Simulation summary

ilmenite NiTiO3 (R-3), +2.4% biaxial strain in the (0001) plane; PET-OMat-S (machine-learned potential); cell volume per atom: 10.7 A^3/atom; vs observed: unstrained NiTiO3 (R-3): volume 10.11 Å³/atom (diffraction)